Calculated properties

As measured, undoped SnSr2O4 (Cmce) has an optical gap of 4.6 eV (roughly, at an unstated temperature, by optical absorption).
Task: estimate the DFT (r2SCAN) result for tin-site iridium in SnSr2O4 (space group #64) (1 in every 4 substituted) (remark: doubtful).
Answer: calculated max. energy gap near EF 1.660 eV

Q: What does hybrid DFT (HSE06) give for a neutral Cd interstitial in CdZn7S7Se (space group Pm) (32-atom cell)?
A: The calculated max. energy gap near EF is 0.838 eV and the calculated HOMO-LUMO energy gap ΔEHL is 0.793 eV.

Q: What does hybrid DFT (HSE06) give for Ga3AlP3As (space group Pmm2)?
A: The calculated max. energy gap near EF is 2.077 eV and the calculated HOMO-LUMO energy gap ΔEHL is 2.077 eV.

As measured, undoped InSe (P-6m2) has a band gap of 1.31 eV (4 K, near-band-edge photoluminescence peak).
Q: What does hybrid DFT (HSE06) give for selenium-site phosphorus (site 1 of 2) in epsilon-InSe (1 in every 16 substituted)?
A: The calculated max. energy gap near EF is 0.634 eV and the calculated HOMO-LUMO energy gap ΔEHL is 0.000 eV.

Task: estimate the HSEsol result for a neutral As vacancy (site 5 of 8) in InGa5Al2As8 (space group R3m) (48-atom cell) (remark: doubtful: a hybrid seldom loses a moment, so this one has probably kept a false state from its start).
Answer: calculated max. energy gap near EF 0.758 eV, calculated HOMO-LUMO energy gap ΔEHL 0.000 eV, total spin magnetic moment of the cell 0.000 μB and largest on-site spin moment 0.001 μB

Q: What does GW (G0W0 from r2SCAN) give for C substituting for O (next to 1 In and 2 Ta) in wolframite InTaO4 (space group P2/c) (1 in 16)?
A: The calculated max. energy gap near EF is 2.450 eV and the calculated HOMO-LUMO energy gap ΔEHL is 2.450 eV.

Q: What does DFT (r2SCAN) give for a neutral vacant sulfur site (site 2 of 2) in Li2NaKS2 (space group #99) (calculated in a cell of 24 atoms)?
A: The calculated max. energy gap near EF is 2.122 eV and the calculated HOMO-LUMO energy gap ΔEHL is 0.796 eV.

Task: estimate the hybrid DFT (HSE06) result for chlorine-site sulfur (site 2 of 2) in Cs4Cl3Br (space group #65) (1 in every 12 substituted).
Answer: calculated max. energy gap near EF 2.665 eV, calculated HOMO-LUMO energy gap ΔEHL 1.935 eV, total spin magnetic moment of the cell 1 μB and largest on-site spin moment 0.906 μB